[r²SCAN+rVV10] ε-molybdic oxide, +0.75% uniaxial strain along [001] (remark: without LO-TO splitting): highest phonon wavenumber at q = 0 (without LO–TO splitting) = 1049 cm⁻¹ [experimental value: unstrained MoO3 (Pnma): highest zone-centre phonon 1004 cm⁻¹ (298 K, b_u Mo-O stretch, infrared)]
[r2SCAN] ZrGaCd2 in I4/mmm (remark: without LO-TO splitting): highest phonon wavenumber at q = 0 (without LO–TO splitting) = 193 cm⁻¹
[PBEsol] Cs2SrF4 in I4/mmm, +0.5% biaxial strain in the (001) plane (remark: without LO-TO splitting): highest phonon wavenumber at q = 0 (without LO–TO splitting) = 348 cm⁻¹
[PET-OMat-S (machine-learned potential)] NaTlS in P3m1 (remark: without LO-TO splitting): highest phonon wavenumber at q = 0 (without LO–TO splitting) = 196 cm⁻¹
[MACE-MPA-0+D3(BJ) (machine-learned potential)] Ag2NaTa3O9 in P-3m1 (remark: without LO-TO splitting): highest phonon wavenumber at q = 0 (without LO–TO splitting) = 932 cm⁻¹
[HSE06] HfCuGeSi in P4/nmm (remark: without LO-TO splitting): highest phonon wavenumber at q = 0 (without LO–TO splitting) = 345 cm⁻¹
[r2SCAN] Ta3Cu2 in I4/mmm, at 4 GPa (remark: without LO-TO splitting): highest phonon wavenumber at q = 0 (without LO–TO splitting) = 211 cm⁻¹
[HSE06] Hf2ZrN in Cmmm (remark: without LO-TO splitting): highest phonon wavenumber at q = 0 (without LO–TO splitting) = 633 cm⁻¹
[PBEsol] NiSbO2 in C2221 (remark: without LO-TO splitting): highest phonon wavenumber at q = 0 (without LO–TO splitting) = 532 cm⁻¹
[optB86b-vdW] zinc-blende GaSb in F-43m, +2% biaxial strain in the (001) plane (remark: without LO-TO splitting): highest phonon wavenumber at q = 0 (without LO–TO splitting) = 210 cm⁻¹ [experimental value: unstrained GaSb (zinc blende, F-43m): highest zone-centre phonon 225.6 cm⁻¹ (Raman scattering)]
[PBEsol] zinc-blende cobalt mononitride (remark: without LO-TO splitting): highest phonon wavenumber at q = 0 (without LO–TO splitting) = 641 cm⁻¹
[SevenNet-0 (machine-learned potential)] K2PbHfTe4 in P2/m (remark: without LO-TO splitting): highest phonon wavenumber at q = 0 (without LO–TO splitting) = 118 cm⁻¹
[PBEsol] ordered Ta0.5Nb0.5PO5 in Amm2 (remark: without LO-TO splitting): highest phonon wavenumber at q = 0 (without LO–TO splitting) = 1075 cm⁻¹
[LDA+SOC] RbCuC2 in P4/mmm (remark: without LO-TO splitting): highest phonon wavenumber at q = 0 (without LO–TO splitting) = 1985 cm⁻¹ [experimental value: RbCuC2 (P42/mmc): highest zone-centre phonon 1949 cm⁻¹ (powder, FT-Raman)]
[PBEsol] Cr2FeAl in Pmmm, -2.4% biaxial strain in the (001) plane (remark: without LO-TO splitting): highest phonon wavenumber at q = 0 (without LO–TO splitting) = 462 cm⁻¹
[r2SCAN] ordered In0.4Ga0.2Al0.4P in I-4m2, +1.5% shear strain between [110] and [001] (remark: without LO-TO splitting): highest phonon wavenumber at q = 0 (without LO–TO splitting) = 443 cm⁻¹
[Tersoff (force field)] ordered Si0.5Ge0.5 in P63mc, -0.5% biaxial strain in the (10-10) plane (remark: without LO-TO splitting): highest phonon wavenumber at q = 0 (without LO–TO splitting) = 452 cm⁻¹ [experimental value: Si0.5Ge0.5 (diamond-type random alloy, Fd-3m): highest zone-centre phonon 490 cm⁻¹ (film, 300 K, Raman scattering)]
[PBEsol] fergusonite lutetium orthoniobate, -1% biaxial strain in the (001) plane (remark: without LO-TO splitting): highest phonon wavenumber at q = 0 (without LO–TO splitting) = 808 cm⁻¹
[SevenNet-0 (machine-learned potential)] LaCu2InO4 in P-3m1 (remark: without LO-TO splitting): highest phonon wavenumber at q = 0 (without LO–TO splitting) = 744 cm⁻¹
[PBEsol] Ga3NAs2 in P3m1 (remark: without LO-TO splitting): highest phonon wavenumber at q = 0 (without LO–TO splitting) = 566 cm⁻¹
[PBEsol] In2ZnZrN4 in Pm (remark: without LO-TO splitting): highest phonon wavenumber at q = 0 (without LO–TO splitting) = 654 cm⁻¹
[SevenNet-0 (machine-learned potential)] PdAuAgIn in I-4m2, -2.4% biaxial strain in the (100) plane (remark: without LO-TO splitting): highest phonon wavenumber at q = 0 (without LO–TO splitting) = 142 cm⁻¹
[PET-OMat-S (machine-learned potential)] AgCd2GaSe4 in I-4 (remark: without LO-TO splitting): highest phonon wavenumber at q = 0 (without LO–TO splitting) = 222 cm⁻¹
[SevenNet-l3i5 (machine-learned potential)] potassium hexafluorotantalate(V) (KTaF6) in Fm-3m (remark: without LO-TO splitting): highest phonon wavenumber at q = 0 (without LO–TO splitting) = 682 cm⁻¹
[PET-OMat-S (machine-learned potential)] CrRh3 in Pm-3m (remark: without LO-TO splitting): highest phonon wavenumber at q = 0 (without LO–TO splitting) = 215 cm⁻¹
[HSE06] LuRu3B in Pm-3m (remark: without LO-TO splitting): highest phonon wavenumber at q = 0 (without LO–TO splitting) = 536 cm⁻¹
[r2SCAN] Ti4CuAg in Cmmm (remark: without LO-TO splitting): highest phonon wavenumber at q = 0 (without LO–TO splitting) = 304 cm⁻¹
[PBEsol] ScIrZn2 in I4/mmm (remark: without LO-TO splitting): highest phonon wavenumber at q = 0 (without LO–TO splitting) = 292 cm⁻¹
[PBEsol] silver(I) phosphate (Ag3PO4) in I-42m (remark: without LO-TO splitting): highest phonon wavenumber at q = 0 (without LO–TO splitting) = 945 cm⁻¹
[MACE-MPA-0 (machine-learned potential)] Au3Ag4 in Immm, +3.6% uniaxial strain along [010] (remark: without LO-TO splitting): highest phonon wavenumber at q = 0 (without LO–TO splitting) = 134 cm⁻¹
[r2SCAN] ordered PbS0.8Se0.2 in R-3m (remark: without LO-TO splitting): highest phonon wavenumber at q = 0 (without LO–TO splitting) = 233 cm⁻¹
[HSE06] Mn2InGa in P4/mmm, on the lattice of Ti2InGa (remark: without LO-TO splitting): highest phonon wavenumber at q = 0 (without LO–TO splitting) = 209 cm⁻¹